DFT results

DFT-r2SCAN predicts that Ba4H4IBr3 (space group I4mm) has a density of 4.796 g/cm³, a mean distance to the nearest neighbour of 2.940 Å, a lattice constant a of 6.511 Å, a lattice constant c of 15.03 Å and a mean distance from the Br site to its 14 nearest neighbours of 3.652 Å.
DFT (LDA) gives oxygen (space group Cmcm) (at 1.5 GPa) a lowest optical phonon at the zone centre (negative if imaginary) of 139.6 cm⁻¹.
rev-vdW-DF2 gives C1 Ge3 Pb4 (space group P-4m2) (-1.5% biaxial strain in the (001) plane) a density of states within about 0.2 eV of the Fermi level of 0.254 states/eV per atom, an energy relative to the unstrained cell of 2.087 meV/atom and a mean in-plane stress, positive in tension of -0.824 GPa.
DFT-PBEsol gives antifluorite distrontium silicide (remark: without LO-TO splitting) a top optical phonon of 180 cm⁻¹.
DFT-r2SCAN predicts that carborundum (space group P3m1) (+3% biaxial strain in the (11-20) plane, other dimensions held) has an energy relative to the unstrained cell of 33.03 meV/atom and a mean in-plane stress, positive in tension of 16.06 GPa.
DFT-r2SCAN predicts that zircon (ZrSiO4) has an elastic constant C44 of 110.3 GPa, a Poisson's ratio (Hill average) of 0.296, a longitudinal speed of sound in a polycrystal of 8.947 km/s, a transverse speed of sound in a polycrystal of 4.815 km/s and an elastic Debye temperature of 720.5 K. In the lab, it shows a C44 of 113.6 GPa (ultrasonic pulse superposition and phase comparison), a Poisson's ratio of 0.25 (zircon, 298 K), a longitudinal speed of sound of 8.935 km/s (zircon, single crystal, 298 K, Hill average from single-crystal elastic constants, ultrasonic pulse), a transverse speed of sound of 4.828 km/s (zircon, single crystal, 298 K, Hill average from single-crystal elastic constants, ultrasonic pulse) and a Debye temperature of 718 K (single crystal, from elastic constants, mean sound speed from measured single-crystal elastic constants).
DFT-PBEsol predicts that Al1 As1 B5 P5 (space group Pm) has a transverse speed of sound in a polycrystal of 5.435 km/s and an elastic Debye temperature of 757.9 K.
B1WC gives SnSi3 (space group R3m) (-0.8% biaxial strain in the (0001) plane) a computed smallest direct gap of 1.212 eV.
PBEsol+D3 gives ZnIn3AsTe4 (space group P1) a mean electron mass of 0.06 electron masses.
DFT-PBEsol predicts that Ga4CN2O (space group I-42m) has a computed band gap of 1.57 eV.
DFT-PBEsol gives Au2 Ga1 Sb1 (space group R-3m) a lowest optical phonon at the zone centre (negative if imaginary) of 72.69 cm⁻¹.
PET-OMat-S (machine-learned potential) gives As1 In3 P2 (space group P-4m2) (remark: without LO-TO splitting) a top optical phonon of 307 cm⁻¹.
rVV10 predicts that ZrTiV2S8 (space group C2/m) has a bulk modulus of 43 GPa.
HSE12 predicts that As4 Ca1 Mg5 (space group P-3m1) (-4.5% biaxial strain in the (10-10) plane) has a volume of 21.0 Å³ per atom.
DFT-r2SCAN gives Al3 Ca2 Cu1 (space group R-3m) an energy of formation of -0.32 eV per atom.
r2SCAN+rVV10 predicts that Rb4RuO4 (space group C2/m) has an energy of formation of -1.40 eV per atom.